Calculated properties

La3SnO2 (lanthanum tin oxide) [I4/mmm]
functional: r2SCAN meta-GGA
total magnetic moment per atom: 0.0 μ_B/atom

BaSrMgP2 [Cmc21]
functional: HSE06 hybrid DFT
theoretical bandgap energy: 1.6 eV

Na5SiAs3 [P2_1/c]
functional: perturbation theory (r2SCAN)
high-frequency dielectric constant ε_∞ used in the AMSET calculation: 7.2

BaBAsO5 [P3_121], (10-10) surface plane
functional: r2SCAN meta-GGA
E_surf: 0.5 J/m2

Ti4GeN2 [Cmcm]
functional: linear response in PBEsol
electron-phonon coupling parameter λ_el-ph: 0.30

zeta-phase Ta4C3
functional: the bands' velocities (r2SCAN, with PBEsol's spin-orbit correction)
r2SCAN plasma energy including any spin-orbit correction: 3.82 eV

Sc2Zr3N4 (scandium zirconium nitride) [C2/m]
functional: r2SCAN meta-GGA
calculated density: 5.87 g/cm3
formation energy with respect to competing phases: 58 meV atom⁻¹
atomization energy per atom: 6.75 eV per atom
density of states at the Fermi level: 0.31 per eV per atom

Cu2MgSiTe4 [I-42m]
functional: r2SCAN+rVV10 with independent particles and HSE06's gap, where absorption reaches 1 per μm
remark: by direct transitions alone, 0.13 eV above the indirect gap
absorption onset (α = 1 μm⁻¹): 1.69 eV

Sc4CSb2 [I4/mmm]
functional: DFT (PBEsol)
total magnetic moment per atom: 0.0 μ_B/atom

Al2V4O9 (aluminum vanadium oxide) [P-3c1]
functional: r2SCAN meta-GGA
formation energy: -2.9 eV per atom

AlB2-type VB2
functional: r2SCAN, from the optical spectrum
ħω_p (Drude): 6.16 eV

InWO4 (indium tungsten oxide) [P2/c]
functional: r2SCAN meta-GGA
volume per atom: 12 Å3/atom

PuPtP (plutonium platinum phosphide) [P6_3/mmc]
functional: r2SCAN meta-GGA
formation energy: -1.3 eV per atom

chalcopyrite ZnSnAs2
functional: Boltzmann equation in r2SCAN+rVV10
relative coherence contribution to the lattice thermal conductivity at room temperature (BTE, r2SCAN): 1.18 %
max-to-min anisotropy ratio of the phonon thermal conductivity at room temperature from r²SCAN BTE calculations: 1.06
lowest directional κ_L at room temperature (r2SCAN, phonon BTE): 17.66 W/m·K
average phonon broadening relative to mode frequency at room temperature from the BTE with the r2SCAN functional: 1.14 %
isotropically averaged lattice contribution to the thermal conductivity at room temperature (vdW-corrected r2SCAN): 18.0 W/m·K
observed: thermal conductivity = 5.6 W/(m K) (polycrystal, 300 K, flash thermal diffusivity)

Pd3Tl2S2 [R-3m]
functional: r2SCAN+rVV10
volume per atom: 20 Å3/atom

CaZnF4 (calcium zinc fluoride) [I4_1/a]
functional: r2SCAN meta-GGA
formation energy: -3.4 eV per atom

Y3ThAs4 (yttrium thorium arsenide) [Cmmm]
functional: r2SCAN meta-GGA
volume per atom: 25 Å3/atom

Bi12ScO20 (bismuth scandium oxide) [I23]
functional: r2SCAN, from the optical spectrum
ħω_p (Drude): 1.17 eV

RbZnScTe3 (rubidium zinc scandium telluride) [Cmcm], (011) surface plane
functional: r2SCAN+rVV10
E_surf: 0.4 J/m2

dolomite-type SrSn(BO3)2
functional: HSE06 hybrid DFT
theoretical smallest direct band-gap energy E_g,dir: 6.33 eV
calculated density: 4.51 g/cm3
formation energy with respect to competing phases: -15 meV atom⁻¹

CaLa2CoO6 (calcium lanthanum cobalt oxide) [P2_1/c]
functional: r2SCAN+U
B_0: 146 GPa

ordered Hf0.875Ti0.125O2 [P1], temperature: 300
functional: HSE06 hybrid DFT
lattice thermal conductivity (LTC) along the highest-LTC direction, HSE06-BTE, 300 K: 4.04 W/m·K
κ_L,avg (300 K, isotopically pure, BTE, HSE06): 3.52 W/m·K
Γ_4ph/Γ_total of heat-carrying modes (300 K, BTE, HSE06): 7.0 %
thermal-conductivity-weighted median phonon mean free path at room temperature from HSE06 BTE calculations: 24.3 nm
300 K lattice thermal conductivity (LTC) along a from the Peierls–Boltzmann equation using HSE06: 3.73 W/m·K
lattice thermal conductivity κ_b at room temperature from HSE06 BTE calculations: 3.69 W/m·K

Zr4ON3 [Cmmm], (010) surface plane
functional: r2SCAN meta-GGA
E_surf: 1.6 J/m2

Dy2Ni2Cd3 [Cmmm], (111) surface, no spin
functional: r2SCAN meta-GGA
E_surf: 0.9 J/m2

NbZn2Ga [P4/mmm]
functional: r2SCAN+rVV10
volume per atom: 15 Å3/atom

ordered Ga0.5Al0.5P [P-4m2]
functional: r2SCAN+rVV10
formation energy: -0.6 eV per atom

Ba2Zn2Sb2O [P6_3/mmc], temperature: 600, bands: hse06, carriers: holes, doping: 19
functional: strained cells' stresses (r2SCAN)
longitudinal modulus M passed to AMSET: 94 GPa

Rb2NaMoCl6 (rubidium sodium molybdenum chloride) [Fm-3m]
functional: HSE06 hybrid DFT
formation energy: -1.7 eV per atom

Ni2Ge (nickel germanide) [P6_3/mmc]
functional: r2SCAN meta-GGA
calculated density: 9.14 g/cm3
formation energy with respect to competing phases: 33 meV atom⁻¹
atomization energy per atom: 4.62 eV per atom
density of states at the Fermi level: 0.60 per eV per atom

ordered Zr0.75Ti0.25N [R-3m], (01-15) surface plane
functional: r2SCAN meta-GGA
workfunction: 2.7 eV

ScHf4N5 (scandium hafnium nitride) [I4/m]
functional: the bands' velocities (r2SCAN, with PBEsol's spin-orbit correction)
intraband plasma energy at the r2SCAN level: 7.75 eV

Mg2In7 intermetallic [C2/m], spin-orbit: if heavy
functional: r2SCAN meta-GGA
ω_log: 6.8 meV
intrinsic London penetration depth from r²SCAN, with any correction for spin-orbit coupling: 34 nm
ξ_clean (r²SCAN, incl. spin-orbit coupling correction, if any): 357 nm
r2SCAN Fermi-surface spread of the superconducting gap Δ_k, including any spin-orbit correction: 27 %
electron–phonon coupling constant times mean square phonon energy (r2SCAN, including any spin–orbit correction): 70 meV²